* SiGe (No. 156): DFT (PBEsol) lattice constant a 3.914 Å, lattice constant c 12.92 Å, density 3.903 g/cm³, mean distance to the nearest neighbour 2.394 Å, shortest distance from Si to another atom 2.370 Å
* In7P5As2 (No. 44), ordering with Imm2 symmetry, 43% of pairs unlike: SCAN calculated band gap 0.6 eV
* WMoO6 (No. 99), -0.75% biaxial strain parallel to (001): PET-MAD-S 1.6 (machine-learned potential) volume 14 Å³/atom
* Li2PbSi (No. 194): DFT (PBEsol) lowest optical phonon at the zone centre (negative if imaginary) -95.15 cm⁻¹
* SnWO5 (No. 9): DFT (r2SCAN) lattice constant a 13.04 Å, lattice constant b 4.849 Å, lattice constant c 5.527 Å, density 7.538 g/cm³, mean distance to the nearest neighbour 1.873 Å, β of the conventional cell 105.3 °
* HfZr2GeS8 (No. 25): DFT (r2SCAN) hole mass (harmonic mean over directions) 0.515 m_e
* Ti3TaCo12 (No. 166): DFT (PBE) density of states within about 0.4 eV of the Fermi level 1.206 states/eV per atom
* OsC2 (No. 59), lattice parameters set to OsB2 values: DFT (PBEsol) density of states within about 0.4 eV of the Fermi level 0.326 states/eV per atom
* HfZrCN (No. 156): DFT (PBE) lattice constant a 3.216 Å, lattice constant c 5.538 Å, density 9.903 g/cm³, mean distance to the nearest neighbour 2.303 Å
* CrMnCuGa (No. 99), under 12 GPa pressure: DFT (r2SCAN) net moment 0.0 μB/atom
* Hf3ZrN2 (No. 38), under biaxial strain of -3% in the (001) plane, other dimensions fixed: DFT (PBE) (remark: doubtful) energy relative to the unstrained cell 46.44 meV/atom
* GaAl2As3 (No. 119): PET-OMat-S (machine-learned potential) bulk modulus 64 GPa
* V6O7F5 (No. 5): DFT (PBEsol) volume 11 Å³/atom
* HfV3O8 (P2/m): CHGNet 0.3.0 (machine-learned potential) volume 11 Å³/atom
* pyrite-type MgTe2 (Pa-3), -1.5% biaxial strain in the (111) plane: DFT (PBE) calculated band gap 1.1 eV
* YScInN3 (No. 156): PBE0 calculated smallest direct gap 3.920 eV
* Co11Zn6B6 (No. 47): DFT (PBE) energy of formation -0.2 eV/atom
* Na2PtH6 (No. 225): HSE06@PBE calculated smallest direct gap 5.351 eV
* fcc elemental iron: DFT (PBE) (remark: not the ground state) volume 11 Å³/atom; vs expt.: volume = 11.89 Å³/atom (diffraction)
* GeSi7C8 (No. 156): DFT (PBE) mean electron mass 0.35 m_e
* rock-salt chromium mononitride: PET-OMat-S (machine-learned potential) (remark: not the ground state) longitudinal speed of sound in a polycrystal 7.842 km/s, transverse speed of sound in a polycrystal 4.672 km/s, elastic Debye temperature 746.0 K
* alpha-stannous oxide (No. 129), -0.8% biaxial strain parallel to (001): DFT (LDA) density of states within about 0.2 eV of the Fermi level 0.042 states/eV per atom
* wurtzite gallium(III) phosphide (No. 186), -1% biaxial strain parallel to (10-10): GFN1-xTB (tight binding) energy relative to the unstrained cell 2.033 meV/atom, mean in-plane stress, positive in tension -1.475 GPa
* PbCaCu2Se4 (No. 123): DFT (PBE) density of states within about 0.2 eV of the Fermi level 0.322 states/eV per atom